YGa$_3$Te$_6$ (space group #163) by r²SCAN+rVV10 → total magnetic moment per atom 0.00 μ_B/atom
Ti$_2$Co$_3$Ga (space group #164) by r2SCAN → crystallographic density D$_x$ 7.54 g/cm^3, energy relative to competing phases 7 meV/atom, crystal binding energy relative to isolated atoms 4.87 eV/atom, DOS at E$_F$ 0.30 per eV per atom
MgBe$_3$Se$_3$S (space group #6) by r²SCAN+rVV10 → formation energy per atom -1.09 eV/atom
La$_6$Nb$_5$SiO$_{24}$ (space group #2) by HSE06 → theoretical electronic band gap 1.97 eV
CuSiO$_3$ (space group #83), (110) slab by r²SCAN+U+rVV10 → γ$_{surf}$ 0.25 J/m²
SrSnTe2 (space group P-3m1), (0001) surface by r2SCAN → ionization potential 4.76 eV
V6ReTc (space group I4/mmm) by r2SCAN → total magnetic moment per atom 0.00 μ_B/atom
BaSrCoUO6 (space group P42/n) by r²SCAN+U → theoretical electronic band gap 1.84 eV
ScMo$_2$N$_4$ (space group #58), (501) slab by r2SCAN → γ$_{surf}$ 1.63 J/m²
La$_3$Al$_5$SiO$_{14}$ (space group #143) by an estimate of Ce³⁺'s light (r²SCAN+U ΔSCF and a learned potential's force constants, scaled to measurement) → estimated Ce³⁺ 5d→4f emission energy 3.07 eV
MgNiO$_3$ (space group #163) by r²SCAN+rVV10 → formation energy per atom -1.79 eV/atom
La$_3$ZnAlSeS$_6$ (space group #173) by r²SCAN+rVV10 → formation energy per atom -1.93 eV/atom
AlAsO4 (space group R-3) by r²SCAN+rVV10, averaged at 300 K → avg. m$_h$* 4.62 m0
Na$_{10}$LiAl$_{11}$O$_{22}$ (space group #8) by HSE06 → theoretical minimum direct energy gap 4.93 eV
GdBi23Se30S6 (space group Cm) by r²SCAN+rVV10 (remark: the magnetic order is undecided) → total magnetic moment per atom 0.12 μ_B/atom
Lu$_2$Mg$_2$Si$_2$Te (space group #166) by r²SCAN+rVV10 → G 49 GPa, E 118 GPa